Computed values

According to r2SCAN+rVV10, CuNaTe3U (Cmcm, #63) has an electron mass (along c) of 1.6 m_e, an electron mass (along a) of 1.7 m_e and an electron mass (along b) of 8.9 m_e.

At the r²SCAN level, Li11P5Ti (Cm, #8) shows an electron mass (along b) of 0.77 m_e, an electron mass (at 2° from c) of 3.0 m_e and an electron mass (at 2° from the normal to the bc plane) of 8.9 m_e.

Measurements on Bi2Te3 (rhombohedral tetradymite, R-3m) find an electron mass of 0.25 m_e (single crystal, in the basal plane, 300 K, time-resolved ARPES). At the r2SCAN+rVV10 level, Bi2Te3 (C2/m, #12) shows an electron mass (at 8° from a) of 0.072 m_e, an electron mass (along b) of 0.19 m_e and an electron mass (at 8° from the normal to the ab plane) of 0.90 m_e.

According to r²SCAN, CrGe2La6S14 (P1, #1) has an electron mass (at 16° from b) of 2.0 m_e, an electron mass (at 16° from a) of 2.4 m_e and an electron mass (normal to the ab plane) of 9.6 m_e.

At the r²SCAN level, Ho2O3 (C2/m) shows an electron mass (at 17° from [10−1]) of 0.79 m_e, an electron mass (along b) of 1.2 m_e and an electron mass (at 10° from [101]) of 1.5 m_e.

At the r²SCAN level, AlF6Ir (R-3, #148) shows an electron mass (in the ab plane) of 6.0 m_e and an electron mass (along c) of 2.9 m_e.

At the r2SCAN+rVV10 level, BeNa2Te2 (Ibam, #72) shows an electron mass (along a) of 0.56 m_e, an electron mass (along c) of 0.70 m_e and an electron mass (along b) of 0.84 m_e.

At the r²SCAN level, CeCu2Li2S4 (C2/m, #12) shows an electron mass (along b) of 8.6 m_e.

At the r²SCAN level, GeO2 (P6_322, #182) shows an electron mass (in the ab plane) of 0.49 m_e and an electron mass (along c) of 0.42 m_e.

According to r2SCAN+rVV10, Cs2Li2PuS4 (C2/m, #12) has an electron mass (along b) of 4.1 m_e, an electron mass (at 23° from c) of 41 m_e and an electron mass (at 10° from [101]) of 44 m_e.

According to r2SCAN+rVV10, CsMnScSe3 (Cmcm, #63) has an electron mass (along c) of 0.71 m_e and an electron mass (along a) of 1.5 m_e.

According to r²SCAN, K2U3N6 (C2/m) has an electron mass (at 9° from a) of 18 m_e.

According to r²SCAN, BaGaO(BO3) (Pccn) has an electron mass (along c) of 0.49 m_e, an electron mass (along b) of 0.53 m_e and an electron mass (along a) of 0.56 m_e.

According to r2SCAN+U, Ba2FeO5Sc (P2_1/m, #11) has an electron mass (at 2° from c) of 7.3 m_e, an electron mass (at 2° from the normal to the bc plane) of 15 m_e and an electron mass (along b) of 25 m_e.

At the r²SCAN level, AuGeP (C2) shows an electron mass (at 12° from a) of 0.16 m_e, an electron mass (at 12° from the normal to the ab plane) of 0.24 m_e and an electron mass (along b) of 1.1 m_e.

According to r2SCAN+rVV10, Cs2LiErBr6 (R-3m) has an electron mass (in the ab plane) of 1.5 m_e and an electron mass (along c) of 5.3 m_e.